Q: What does DFT-PBEsol give for AlPdFe2C (P4/mmm)?
A: The minimum optical phonon frequency ω_min at the Γ point (imaginary modes negative) is 76.29 cm^-1.

Task: estimate the DFT (r2SCAN) result for Cu2HgSnSSe3 (Cm) (-0.5% uniaxial strain along [001]).
Answer: calculated electronic band gap 0.00 eV

Task: estimate the DFT (LDA) result for AlFeOsTi (F-43m) (biaxial ε_∥ = +2.4%, (001) plane).
Answer: magnetic moment per atom 0.16 μB per atom

Task: estimate the DFT-PBEsol result for Ir3MoTa4 (I4/mmm).
Answer: volume per atom 16.0 A^3/atom

Task: estimate the DFT (r2SCAN) result for SnNbHf2 (Cmcm).
Answer: volume per atom 20.5 A^3/atom

Q: What does PET-OMAD-S (machine-learned potential) give for IrTiSi (Pnma)?
A: The volume per atom is 14.3 A^3/atom.

Task: estimate the MVS result for SrO2 (I4/mmm) (P = 3 GPa) (remark: doubtful).
Answer: harmonic average of the effective mass of holes over crystal directions 2.325 mₑ

Task: estimate the hybrid DFT (HSE06) result for β-Zn2P2O7.
Answer: calculated electronic band gap 5.94 eV

Task: estimate the PET-MAD-S 1.6 (machine-learned potential) result for In2PSb (P3m1).
Answer: volume per atom 30.1 A^3/atom

Q: What does rSCAN give for Ni3C (Pnma) (remark: doubtful: it includes the strain energy of another functional's geometry)?
A: The relative energy E_rel (reference: R-3c structure) is 27.14 meV/atom.

Q: What does DFT (r2SCAN) give for CuLaOSe (P4/nmm) (remark: without LO-TO splitting)?
A: The ω_max(Γ) is 442 cm^-1.

Q: What does revTPSS give for Rb2GeSe2O8 (R-3m)?
A: The average electron effective mass is 0.54 mₑ.

Q: What does DFT (r2SCAN) give for Zn5Cd2Te7 (R3m) (biaxial ε_∥ = +0.5%, (0001) plane)?
A: The cell parameter a is 4.425 Å, the unit-cell parameter c is 75.81 Å, the density is 5.600 g/cc, the average nearest-neighbor distance ⟨d_NN⟩ is 2.672 Å, the minimum first-shell distance around Te is 2.642 Å and the maximum first-shell bond length around tellurium is 2.823 Å.

Task: estimate the WC result for ScYSb (P4/nmm).
Answer: average DOS within approximately ±0.2 eV of the Fermi level 0.901 states/eV per atom, polycrystalline shear modulus in the Voigt-Reuss-Hill approximation 44.77 GPa, E_Hill 112.6 GPa, C11 120.1 GPa, C12 61.82 GPa and C13 43.35 GPa

Task: estimate the GFN1-xTB (tight binding) result for Al2Ga2PAs3 (F-43m).
Answer: polycrystalline shear modulus in the Voigt-Reuss-Hill approximation 31.61 GPa, E_Hill 81.31 GPa, C11 92.14 GPa, C12 49.05 GPa, C44 40.86 GPa and Poisson's ratio (Hill) 0.286

Task: estimate the DFT (r2SCAN) result for BaGe (P-1).
Answer: volume per atom 31.2 A^3/atom
Experiment gives BaGe (Cmcm) a volume of 32.45 Å³/atom (diffraction).

Task: estimate the PBEsol+D3(BJ) result for BiBa2Br (R-3m) (remark: doubtful: it relaxed to a cell whose proportions differ from the given one's by over 8%).
Answer: calculated minimum direct energy gap 1.054 eV

Task: estimate the DFT (r2SCAN) result for V2P (I4/mcm).
Answer: E_f -0.72 eV atom⁻¹

Task: estimate the MS-B86bl result for rock-salt TiC (Fm-3m).
Answer: E_f -0.91 eV atom⁻¹
As measured, it has a formation enthalpy of -185 kJ/mol (NaCl type, 298 K).

Task: estimate the MGGAC result for YCaSe2 (P4/mmm).
Answer: calculated electronic band gap 0.00 eV

Task: estimate the PET-MAD-S 1.6+D3(BJ) (machine-learned potential) result for delafossite LaCuO2 (R-3m).
Answer: volume per atom 17.8 A^3/atom
As measured, it has a volume of 18.10 Å³/atom (diffraction).

Task: estimate the DFT-PBEsol result for Al2NiFe4 (R-3m) (P = 2 GPa).
Answer: cell parameter a 3.964 Å, unit-cell parameter c 17.34 Å, density 7.093 g/cc, average nearest-neighbor distance ⟨d_NN⟩ 2.401 Å and mean Ni-site bond distance (CN = 8) 2.446 Å

Task: estimate the SevenNet-0+D3(BJ) (machine-learned potential) result for C6H18B3Cl6N3Pb3 (R3c) (remark: without LO-TO splitting).
Answer: ω_max(Γ) 3334 cm^-1

Q: What does DFT (r2SCAN) give for AuFe4Mo (F-43m) (remark: doubtful)?
A: The E_f is 0.13 eV atom⁻¹.

Q: What does DFT (r2SCAN) give for CoRuSi (P4/nmm)?
A: The magnetic moment per atom is 0.52 μB per atom.

Q: What does PET-OMat-S (machine-learned potential) give for Ni3Mo (P6_3/mmc)?
A: The minimum optical phonon frequency ω_min at the Γ point (imaginary modes negative) is 121.2 cm^-1.

Q: What does DFT (r2SCAN) give for Ti5VC6 (C2/m)?
A: The density is 5.048 g/cc, the average nearest-neighbor distance ⟨d_NN⟩ is 2.132 Å, the cell parameter a is 5.267 Å, the lattice parameter b is 9.119 Å, the unit-cell parameter c is 5.265 Å and the conventional unit cell angle β is 109.5 deg.

Task: estimate the DFT-PBEsol result for Ga2S3 (Cm) (under uniaxial strain of -0.8% in the [001] direction) (remark: doubtful).
Answer: harmonic average of the effective mass of holes over crystal directions 1.046 mₑ

Task: estimate the r2SCAN+D3(BJ) result for Mo3TaS7Te (P3m1) (sheared by +2.25% between the [11-20] and [1-100] axes).
Answer: calculated electronic band gap 0.00 eV

Task: estimate the r2SCAN+D3(BJ) result for InHgBr4 (P-1).
Answer: E_f -0.98 eV atom⁻¹

Q: What does hybrid DFT (HSE06) give for Al3Ga2Sc3P8 (Cmm2) (biaxial ε_∥ = +0.8%, (001) plane)?
A: The calculated minimum direct energy gap is 1.758 eV.

Q: What does r2SCAN+rVV10 give for Sn2TaS6 (R-3)?
A: The volume per atom is 22.7 A^3/atom.